DFT results

TaYO4 in #65
functional: GGA-PBEsol
remark: without LO-TO splitting
highest Γ-point phonon frequency: 803 cm-1
experiment: TaYO4 (M fergusonite (monoclinic)): highest zone-centre phonon = 825 cm⁻¹ (Raman-active modes only, Raman spectroscopy)

ordered PtSi0.25Ge0.75 in #107
functional: MACE-MPA-0 (machine-learned potential)
remark: without LO-TO splitting
highest Γ-point phonon frequency: 341 cm-1

rutile GeO2 in P42/mnm, at 10 GPa
functional: r2SCAN+D3(BJ)-ATM
remark: without LO-TO splitting
highest Γ-point phonon frequency: 910 cm-1
experiment: GeO2 (rutile-type, P42/mnm) at ambient pressure: highest zone-centre phonon = 873 cm⁻¹ (300 K, micro-Raman spectroscopy)

InScO3 in #161, at 6 GPa
functional: GGA-PBEsol
remark: without LO-TO splitting
highest Γ-point phonon frequency: 653 cm-1